## VMoBr6 (space group R-3)
HSE06 results
theoretical band gap: 1.47 eV

## C6H11NO2 (space group P-1), +1.5% uniaxial strain along [010]
PET-MAD-S 1.6+D3(BJ) (machine-learned potential) results
atomic volume: 7.8 A^3/atom
expt.: unstrained C6H11NO2 (P-1): volume = 8.07 Å³/atom (293 K, diffraction)

## Hf2SnV2S10 (space group P-3m1, no. 164)
GGA-PBEsol results
maximum local spin moment: 1.422 Bohr magnetons

## Cd3Sn2Se2Te3 (space group C2/m, no. 12), biaxial ε∥ = -1.5%, (001) plane
HSE06 results
theoretical band gap: 0.00 eV

## ScPd5As (space group P4/mmm, no. 123)
MACE-MPA-0 (machine-learned potential) results
E_form: -0.71 eV/atom

## Cs2MnF4 (space group I4/mmm, no. 139)
GGA-PBEsol results
bulk elastic modulus: 37 GPa

## SbInO3 (space group Pnma, no. 62)
LDA results
theoretical direct band gap: 1.839 eV

## C16H28CuN2O2 (space group C2/c, no. 15)
rVV10 results
atomic volume: 8.6 A^3/atom
expt.: volume = 9.14 Å³/atom (173 K, diffraction)